Simulation summary

r2SCAN predicts that a (11-20) film of MnSb (about 8 Å thick, with Ti for the outermost Mn) has a calculated band gap of 0.00 eV. LDA predicts that a Si-III(110) slab (H-terminated 7.1 Å slab) has a calculated band gap of 1.11 eV. When bulk Si (Ia-3) is measured, the band gap is 0.03 eV (far-infrared transmission). r2SCAN gives Pb7Ba3Ge2 [C2/m, no. 12] a calculated band gap of 0.00 eV. rev-vdW-DF2 predicts that Fe2PAsSe6 [Cm, no. 8] has a calculated band gap of 0.00 eV.